Computed values

Q: What does HSE06@PBE give for a neutral Te monovacancy in rhombohedral Bi2Te2Se (R-3m, no. 166) (supercell size: 35 atoms)?
A: The computed largest eigenvalue gap in the neighborhood of the Fermi level is 0.689 eV and the computed gap between the highest occupied and lowest unoccupied levels is 0.689 eV.
Measurements on undoped Bi2Te2Se (tetradymite, rhombohedral, R-3m) find a band gap of 0.26 eV (powder, 300 K, diffuse reflectance FT-IR).

Q: What does rev-vdW-DF2 give for a 2D form of α-MoO3 (1L)?
A: The electron effective mass is 0.60 m_e.

Task: estimate the PET-OMat-S (machine-learned potential) result for a neutral Hg monovacancy (site 1 of 2) in monoclinic ZnHg2Mg2Te5 (Cm, no. 8) (30-atom cell, μ_i = μ_i(pure element)).
Answer: formation energy E_f 1.76 eV

Q: What does SevenNet-0 (machine-learned potential) give for trigonal TaMoW2N4 (P3m1, no. 156)?
A: The volume per atom is 10.6 Å³ per atom.

Task: estimate the GGA-PBEsol result for the tetragonal FeSr2O3Cl(100) surface (P4/nmm, no. 129) (3.9 Å thin film) (remark: not the ground state).
Answer: γ_surf 0.69 J/m2

Task: estimate the HSE06@PBE result for a neutral S vacancy (next to 3 Cd and 1 In) in a sheet of CdInAlS4 (28-atom cell) (remark: doubtful).
Answer: ionisation energy 5.42 eV

Task: estimate the GGA-PBEsol result for the orthorhombic ordered W0.5Mo0.5(010) surface (Cmmm, no. 65) (6.7 Å thin film).
Answer: electron work function 4.82 eV

Q: What does revTPSS give for the tetragonal Al2InPAs2(100) surface (I-4m2, no. 119) (10.1 Å thin film)?
A: The ionisation energy is 5.17 eV.

Q: What does GGA-PBEsol give for substitutional Au on the Cu site in cubic CuMg3O4 (Pm-3m, no. 221) (site fraction 1/4)?
A: The unit cell dimension a is 4.243 Å, the average of the 6 shortest interatomic distances from the doping site is 2.246 Å and the ΔV/V (per-atom volumes) is 3.223 %.

Task: estimate the r²SCAN result for a (110)-oriented slab of MgTe (thickness ≈ 12 Å, S substituted for the outermost Te).
Answer: ionisation energy 4.37 eV

Task: estimate the vdW-DF-cx result for the monoclinic AgLiSe(100) surface (P21, no. 4) (4.1 Å thin film) (remark: doubtful: it includes the strain energy of another functional's geometry).
Answer: γ_surf 0.61 J/m2

Q: What does r2SCAN+D3(BJ) give for a neutral S monovacancy (site 8 of 8) in monoclinic Sn3HfS8 (Cm, no. 8) (supercell size: 24 atoms)?
A: The computed gap between the highest occupied and lowest unoccupied levels is 0.000 eV.